{"compound": "stannite-type Cu2FeGeS4", "method": "PBEsol", "lattice constant a [Å]": 5.239, "c lattice constant [Å]": 10.36, "mass density [g/cm^3]": 4.481, "mean nearest-neighbour distance [Å]": 2.255, "lab value": "a = 5.325, c = 10.51 Å (briartite), density = 4.25 g/cm³ (tetragonal, experimental density)"}
{"compound": "AlVTe4", "system": "isolated sheet, -1.6% biaxial strain in its plane", "method": "PBEsol", "computed bandgap energy [eV]": 0.00}
{"compound": "Na2Al2SiPb", "space_group": "P4mm, tetragonal", "method": "PET-OMat-S (machine-learned potential)", "remark": "without LO-TO splitting", "ω_max(Γ) [cm-1]": 309}
{"compound": "Sc6GaN7", "space_group": "C2/m, monoclinic", "method": "PBEsol", "ΔEf [eV per atom]": -1.77}
{"compound": "SnPtS2Se2", "space_group": "P3m1, trigonal", "system": "+1.2% uniaxial strain along [1-100]", "method": "r2SCAN+D3(BJ)", "average lateral strain [%]": -0.400}
{"compound": "Fe2Co3Ni3", "space_group": "P-4m2, tetragonal", "system": "-1% biaxial strain in the (001) plane", "method": "LDA", "strain along the (001) plane normal [%]": 1.202}
{"compound": "δ-Pd2Al3", "method": "PBE", "V/N [Å^3/atom]": 16.3}
{"compound": "zinc-blende InP", "space_group": "F-43m", "system": "+1% uniaxial strain along [111]", "method": "PBEsol", "hole effective mass mh* harmonically averaged over directions [m₀]": 0.108, "E_strained − E_unstrained [meV atom⁻¹]": 0.834, "uniaxial stress (+ tensile, − compressive) [GPa]": 1.071, "lab value": "unstrained InP (F-43m): hole mass = 0.64 m_e (density-of-states)"}
{"compound": "YVAs2", "space_group": "P4/mmm", "system": "-1.5% biaxial strain in the (001) plane", "method": "PBEsol", "total magnetic moment per atom [μ_B/atom]": 0.00}
{"compound": "HfSSe", "system": "isolated sheet", "method": "PBEsol", "softest optical mode frequency at q = 0 (negative if unstable) [cm-1]": 111.6}
{"compound": "Ti2N", "space_group": "R-3m, rhombohedral", "method": "PBEsol", "ΔEf [eV per atom]": -1.58, "lab value": "Ti2N (P42/mnm): formation enthalpy = -397.4 kJ/mol (handbook value quoted as experimental)"}
{"compound": "Mg8SnSiGe2", "space_group": "I4/mmm, tetragonal", "method": "LDA", "Hill-averaged shear modulus GH [GPa]": 42.58, "VRH Young's modulus [GPa]": 101.2, "elastic tensor component C11 [GPa]": 109.1, "elastic tensor component C12 [GPa]": 27.08, "elastic tensor component C13 [GPa]": 26.62, "elastic tensor component C33 [GPa]": 109.2}
{"compound": "La2Ru3Fe3Si4", "space_group": "P2/m, monoclinic", "method": "PBEsol", "lattice constant a [Å]": 5.280, "b-axis length [Å]": 7.211, "c lattice constant [Å]": 5.434, "mass density [g/cm^3]": 7.766, "mean nearest-neighbour distance [Å]": 2.480, "interaxial angle β in the conventional cell [degrees]": 117.2}
{"compound": "Sn4Ge3", "space_group": "C2/m", "system": "at 6 GPa", "method": "PBE", "longest Ge–X distance (X = first-shell neighbor) [Å]": 3.440, "volume change [%]": -9.924}
{"compound": "MoNiSi", "space_group": "F-43m", "method": "PBE", "remark": "without LO-TO splitting", "ω_max(Γ) [cm-1]": 284}
{"compound": "Mo4SSe7", "space_group": "Pm, monoclinic", "system": "+1% uniaxial strain along [100]", "method": "GFN1-xTB (tight binding)", "remark": "doubtful: it relaxed to a cell whose proportions differ from the given one's by over 8%", "V/N [Å^3/atom]": 20.1}
{"compound": "half-Heusler NiMnSb", "space_group": "F-43m", "method": "r2SCAN", "V/N [Å^3/atom]": 17.0, "lab value": "volume = 17.23 Å³/atom (diffraction)"}
{"compound": "AlB2-type NbB2", "space_group": "P6/mmm, hexagonal", "system": "+2.4% biaxial strain in the (0001) plane", "method": "r2SCAN", "computed bandgap energy [eV]": 0.00, "lab value": "unstrained NbB2 (P6/mmm): band gap = 0 eV (a metal, no gap)"}
{"compound": "Na3LiZn2S4", "space_group": "Imm2", "system": "+0.8% uniaxial strain along [100]", "method": "PBEsol", "CBM effective mass [m₀]": 0.22}
{"compound": "Cs2AuSbBr6", "space_group": "P4/mmm", "method": "r2SCAN", "V/N [Å^3/atom]": 35.9}
{"compound": "CaHfAg2Sn4", "space_group": "P4/mmm", "system": "-1.5% uniaxial strain along [110], other dimensions held", "method": "r2SCAN", "near-Fermi-level density of states (DOS, window half-width ≈ 0.2 eV) [states/eV per atom]": 0.375}
{"compound": "Hf3VWC5", "space_group": "R3m", "method": "PBEsol", "ΔEf [eV per atom]": -0.69}
{"compound": "TaGeSi", "space_group": "I4mm, tetragonal", "method": "vdW-DF-cx", "remark": "doubtful: it includes the strain energy of another functional's geometry", "ΔEf [eV per atom]": -0.30}
{"compound": "NaNCO", "space_group": "R3m, rhombohedral", "method": "PBEsol", "hole effective mass mh* harmonically averaged over directions [m₀]": 2.441}